Simulation summary

Crystal, Space group, System, experiment, Method, Result
cubic perovskite PbTiO3, -, -, PbTiO3 (P4mm): electronic permittivity 6.25, PBEsol, lowest optical phonon at the zone centre (negative if imaginary) -147.0 cm⁻¹; mean electronic relative permittivity 8.635
ordered Sc0.25Ga0.25Al0.5N, Pm, "(001) biaxial strain, ε = -0.8%", -, PBE, lowest optical phonon at the zone centre (negative if imaginary) 141.6 cm⁻¹; mean electronic relative permittivity 5.529; long-wavelength refractive index (mean over directions) 2.351
ordered MgTe0.25Se0.75, R3m, -, -, PBE, lowest optical phonon at the zone centre (negative if imaginary) 34.45 cm⁻¹
ordered Si0.5Ge0.5, Pmma, "(100) biaxial strain, ε = +2.4%", -, Tersoff (force field), lowest optical phonon at the zone centre (negative if imaginary) 178.9 cm⁻¹
ordered InP0.5As0.5, P-4m2, -1% uniaxial strain parallel to [001], -, PBEsol, lowest optical phonon at the zone centre (negative if imaginary) 55.54 cm⁻¹
ordered W0.25Mo0.75O3, Pm, "(001) biaxial strain, ε = -1.2%", -, r²SCAN+rVV10, lowest optical phonon at the zone centre (negative if imaginary) 44.14 cm⁻¹
ordered Ba0.5Sr0.5Mg2, P63mc, -, -, PET-OMat-S (machine-learned potential), lowest optical phonon at the zone centre (negative if imaginary) 38.07 cm⁻¹
Al4PAs3, Pmm2, +1% biaxial strain in the (001) plane, -, PBEsol, lowest optical phonon at the zone centre (negative if imaginary) 86.37 cm⁻¹
ordered Ge0.5Si0.5C, P-4m2, -, -, PBE, lowest optical phonon at the zone centre (negative if imaginary) 281.8 cm⁻¹; mean electronic relative permittivity 7.574; long-wavelength refractive index (mean over directions) 2.752
gray selenium (Se), -, "(0001) biaxial strain, ε∥ = -3.6%, ε⊥ = 0", -, r²SCAN+rVV10, lowest optical phonon at the zone centre (negative if imaginary) 124.5 cm⁻¹
WCu, P4/nmm, -, -, PBEsol, lowest optical phonon at the zone centre (negative if imaginary) 83.10 cm⁻¹
SnSi2Ge3, I-4m2, -, -, SevenNet-l3i5 (machine-learned potential), lowest optical phonon at the zone centre (negative if imaginary) 67.62 cm⁻¹
ordered Mg0.4Zn0.6O, R3m, -, -, rigid-ion Morse (force field), lowest optical phonon at the zone centre (negative if imaginary) 54.03 cm⁻¹
delafossite CuAlO2, R-3m, "(0001) biaxial strain, ε = +1.2%", "unstrained CuAlO2 (R-3m): electronic permittivity 5.1 (single crystal, in the basal plane, fit to refractive-index dispersion from interference fringes)", PBE, lowest optical phonon at the zone centre (negative if imaginary) 150.9 cm⁻¹; mean electronic relative permittivity 5.438; long-wavelength refractive index (mean over directions) 2.332; birefringence (extraordinary less ordinary index) -0.299
In3GaSbP3, R3m, -, -, LDA, lowest optical phonon at the zone centre (negative if imaginary) 53.53 cm⁻¹
ScTaO4, Cmmm, -, -, PBE, lowest optical phonon at the zone centre (negative if imaginary) -42.94 cm⁻¹; mean electronic relative permittivity 5.281
MoSeTe, -, "freestanding sheet, +2% equibiaxial in-plane strain", -, PBEsol, lowest optical phonon at the zone centre (negative if imaginary) 136.3 cm⁻¹
K2Sb2TiS6, P-3, -, -, PBEsol, lowest optical phonon at the zone centre (negative if imaginary) 67.05 cm⁻¹
OsSi, P213, same cell size and shape as FeSi, -, PET-OMat-S (machine-learned potential), lowest optical phonon at the zone centre (negative if imaginary) 154.8 cm⁻¹
Ta5P6, P63/mcm, -, -, SevenNet-0 (machine-learned potential), lowest optical phonon at the zone centre (negative if imaginary) -42.34 cm⁻¹
AgHF2, R-3m, -, -, SevenNet-l3i5 (machine-learned potential), lowest optical phonon at the zone centre (negative if imaginary) 78.67 cm⁻¹
LaHg2, P6/mmm, -1% biaxial strain in the (0001) plane, -, PET-OMat-S (machine-learned potential), lowest optical phonon at the zone centre (negative if imaginary) 33.41 cm⁻¹
Li5NCl2, R-3m, 12 GPa, -, PBEsol, lowest optical phonon at the zone centre (negative if imaginary) 147.6 cm⁻¹
TaNbN, P3m1, -, -, PBE, lowest optical phonon at the zone centre (negative if imaginary) 124.7 cm⁻¹